First-principles data

We ran PBE on Fe₃Ga [Pm3̄m] (lattice fixed to that of Fe₃Si) and found that its computed energy gap is 0.00 eV.
We ran PBE on ordered WSe₀.₂₅S₁.₇₅ [Cm] (under biaxial strain of -1.6% in the (100) plane) and found that its computed smallest valence-to-conduction band gap at the same k-point is 1.366 eV.
We ran PET-MAD-S 1.6 (machine-learned potential) on HfSiGe₂ [R3m] and found that its cell volume per atom is 24.8 Å3/atom.
We ran rigid-ion Morse (force field) on Ba2TiSnO6 [P4/mmm] and found that its lowest Γ-point phonon frequency excluding acoustic modes (imaginary reported as negative) is 108.4 cm^-1.
When W2ZrS6 [P3m1] (-1.5% biaxial strain in the (0001) plane) is calculated with PBE+D3(BJ), the strain component in the direction normal to (0001) is 0.555 %.
We ran PBE+D3(BJ) on Sb₂Se₂Te [R3m] (under biaxial strain of -1.5% in the (0001) plane) and found that its lowest Γ-point phonon frequency excluding acoustic modes (imaginary reported as negative) is 51.50 cm^-1.
We ran PET-OMat-S (machine-learned potential) on NiAs-type MoN (under biaxial strain of +0.5% in the (0001) plane) and found that its cell volume per atom is 10.1 Å3/atom. In the lab, unstrained MoN (P63mc) shows a volume of 10.01 Å³/atom (diffraction).
We ran r2SCAN on delafossite CuInO2 [R-3m] (+1.5% biaxial strain in the (0001) plane) and found that its computed energy gap is 0.67 eV.